DFT results

Q: What does r2SCAN give for Ag2SiSe3 (space group P21/c) (-2.4% uniaxial strain along [010])?
A: The mean atomic volume is 24.2 Å^3/atom.

Task: estimate the r2SCAN result for KIn2Cu3P2 (space group No. 166) (in the KNa2Cu3P2 lattice).
Answer: lowest q = 0 optical phonon frequency ν_opt (minus sign if imaginary) 51.35 1/cm

Task: estimate the PBEsol result for half-Heusler NbIrSn.
Answer: Poisson's ratio (Voigt–Reuss–Hill average) 0.325, speed of sound (longitudinal, polycrystalline) 5.036 km s⁻¹, v_t (polycrystal) 2.563 km s⁻¹ and Debye temperature from elastic constants 317.6 K

Q: What does PBEsol give for PrRuSi (space group P4/nmm) (on the lattice of PrCoSi)?
A: The mean density of states in a window of roughly ±0.2 eV centred on E_F is 2.162 states/eV per atom, the spin polarization P close to the Fermi level is 55.19 % and the largest local spin magnetic moment μ_spin is 1.876 μB.
In experiments on unstrained PrRuSi (P4/nmm), the ordered moment is 2.67 μB (for Pr, neutron diffraction).